* Ta3C2 [P-3m1]: vdW-DF3-opt2 atomic volume 13 Å3/atom
* orthorhombic AgInZr [Cmcm]: GGA-PBEsol atomic volume 20 Å3/atom
* monoclinic GeIn2N4Zn [Pm]: HISS atomic volume 13 Å3/atom
* rhombohedral aluminium monotelluride [R-3m]: DFT-LDA atomic volume 30 Å3/atom
* tetragonal AgCuIn [I4mm], -4.5% isotropic strain within the (100) plane: WC atomic volume 17 Å3/atom
* cubic CuRuTi2 [Fm-3m]: r²SCAN atomic volume 14 Å3/atom
* triclinic AuBaO4 [P-1]: GGA-PBEsol (remark: doubtful: it relaxed to a cell whose proportions differ from the given one's by over 8%) atomic volume 16 Å3/atom
* tetragonal Co2P2Y [I4/mmm], -2.4% isotropic strain within the (100) plane: r²SCAN atomic volume 13 Å3/atom
* cubic BiLuO6Sr2 [Fm-3m]: BLYP+D3 atomic volume 16 Å3/atom
* monoclinic BC3Nb3Ta [Cm]: N12 atomic volume 11 Å3/atom
* rhombohedral PbSnTe2 [R-3m]: GGA-PBEsol atomic volume 32 Å3/atom
* triclinic ClISe [P1]: r²SCAN+D3(BJ) atomic volume 37 Å3/atom
* tetragonal CaCdMgZn2 [I-4m2]: HSE atomic volume 23 Å3/atom
* hexagonal AgHfZn [P-6m2]: HSE atomic volume 18 Å3/atom
* rhombohedral CdMgSeTe [R3m]: PET-OMat-S (machine-learned potential) atomic volume 32 Å3/atom
* orthorhombic As3Ga4N [Amm2]: r²SCAN atomic volume 20 Å3/atom
* CdZnIn4O8 [R3m]: HSE atomic volume 13 Å3/atom
* orthorhombic silicon(IV) oxide [Ibam]: r²SCAN+D3(BJ) atomic volume 13 Å3/atom [experimental value: SiO2 (P3221): volume 12.55 Å³/atom (diffraction)]
* tetragonal ordered CdS0.75Se0.25 [I4/mmm], -1% strain applied along the [100] axis: HISS atomic volume 21 Å3/atom
* rhombohedral Hf2Se6Ti [R-3], -1.5% isotropic strain within the (0001) plane: r²SCAN+D3(BJ) atomic volume 24 Å3/atom
* orthorhombic Cd2HgSSe3Zn [Pmm2], +1.2% isotropic strain within the (001) plane: HSE atomic volume 27 Å3/atom
* SrCaY2Au4Zn4 [C2/m]: r²SCAN atomic volume 22 Å3/atom
* monoclinic CdIn3Mg2Sc6 [C2/m], +2.4% isotropic strain within the (100) plane: HSE atomic volume 23 Å3/atom
* monoclinic Cu2KLiSe2 [C2/m]: MACE-MPA-0 (machine-learned potential) atomic volume 20 Å3/atom
* cubic IrSn2 [Fm-3m]: vdW-DF-cx atomic volume 21 Å3/atom [experimental value: volume 21.22 Å³/atom (diffraction)]
* tetragonal Al6AsP5 [P-4m2], +0.8% strain applied along the [001] axis: GFN1-xTB (tight binding) atomic volume 22 Å3/atom
* K2ScF5 [P4/mmm]: HSE atomic volume 19 Å3/atom
* trigonal Co2Ni [P-3m1]: vdW-DF2 atomic volume 12 Å3/atom
* tetragonal Re3Si4 [I4/mmm]: r²SCAN atomic volume 13 Å3/atom
* Pb3C2Ge [Imm2]: HSE atomic volume 22 Å3/atom
* InGa3Sb2As2 [Pm]: GGA-PBEsol atomic volume 27 Å3/atom
* tetragonal AgZnZr4 [P4/mmm]: GGA-PBEsol atomic volume 20 Å3/atom